1. NiRhZrMg [F-43m], neutral Zr_Mg, 32 atoms per supercell, pure elements as reference: r²SCAN defect formation energy -0.2 eV
2. SnY2CaN [P4/mmm]: v2-sregTM density of states within about 0.4 eV of the Fermi level 0.415 states/eV per atom
3. CuRh3Mg4 [I4/mmm]: SevenNet-0 (machine-learned potential) bulk modulus 108 GPa
4. PdAuSb2 [P-3m1], (10-10) surface, 11.1 Å film: MS-B86bl (remark: doubtful: it includes the strain energy of another functional's geometry) surface energy 0.6 J/m²
5. ordered Sr2.5Ca0.5Zn2 [P4/mmm], (101) facet, 11.3 Å thin film: HSE (remark: doubtful: it includes the strain energy of another functional's geometry) surface energy 0.6 J/m²
6. BiInK2Br6 [R3], Sb_Bi, 1-in-4 replacement: HSE calculated widest gap near the Fermi level 2.422 eV, calculated gap between filled and empty levels 2.422 eV
7. GaIn5NP4As [R3]: GGA-PBEsol energy of mixing from In6NP4As and Ga6NP4As in the R3 structure -13.52 meV/atom
8. Cu2Au3Co3Sc8 [I4/mmm]: GGA-PBEsol calculated band gap 0.0 eV
9. Zr2TiS4Se2 [Cm], sheet, 2 layers: optB88-vdW ionization potential 6.1 eV
10. zinc telluride (ZnTe), Pt_Zn, 1-in-16 replacement: GGA-PBEsol (remark: doubtful) substitution energy 1.6 eV
11. Fe3Co5 [R-3m], neutral Fe vacancy (site 2 of 2), 32-atom cell, Fe-rich: PET-OMat-S (machine-learned potential) defect formation energy 1.7 eV
12. RuRh3Co2 [P3m1]: GGA-PBEsol lowest optical phonon at the zone centre (negative if imaginary) 74.90 cm⁻¹
13. AlMo2W [Fm-3m], neutral V_Al, 32 atoms/cell: r²SCAN density of states within about 0.4 eV of the Fermi level 0.776 states/eV per atom
14. ZnPtSr2 [P21/m], (010) facet, 8.8 Å thin film: vdW-DF2 work function 3.2 eV
15. cesium silver bismuth chloride double perovskite [Fm-3m]: HSE calculated widest gap near the Fermi level 2.832 eV, calculated gap between filled and empty levels 2.832 eV [measured: optical gap = 2.61 eV (UV-vis absorption)]
16. D0c AlPt3, Co_Al, 1-in-8 replacement: r²SCAN largest spin moment on one atom 2.436 μB
17. CdVI4 [C2/m], two-dimensional crystal, number of layers: 2: HSE06+D3 calculated band gap 2.5 eV
18. UNi4Zn [F-43m]: optPBE-vdW density of states within about 0.4 eV of the Fermi level 1.622 states/eV per atom
19. Zn2Ba3P4 [C2/m]: r²SCAN energy of formation -1.0 eV per atom
20. ordered Hf0.5Ti1.5C [P63/mmc], neutral H_i, 48 atoms per supercell, pure elements as reference: PET-OMAD-S (machine-learned potential) defect formation energy -0.9 eV
21. Sr2AlO4 [I4/mmm]: SG4 density of states within about 0.2 eV of the Fermi level 1.048 states/eV per atom
22. VCo3 [Pm-3m]: rMS-RPBEl density of states within about 0.4 eV of the Fermi level 0.736 states/eV per atom
23. Cd2HgZn3S6 [Pm], Cl substituting for S (site 4 of 6), 16.7% Cl: r²SCAN lattice constant a 6.867 Å, lattice constant b 3.961 Å, lattice constant c 10.27 Å, mean distance from the doped site to its 4 nearest neighbours 2.679 Å, change in volume per atom 3.717 %
24. Zn3Ni2Pd [P4/mmm], (110) facet, 7.8 Å thin film: HSE (remark: doubtful: it includes the strain energy of another functional's geometry) surface energy 1.6 J/m²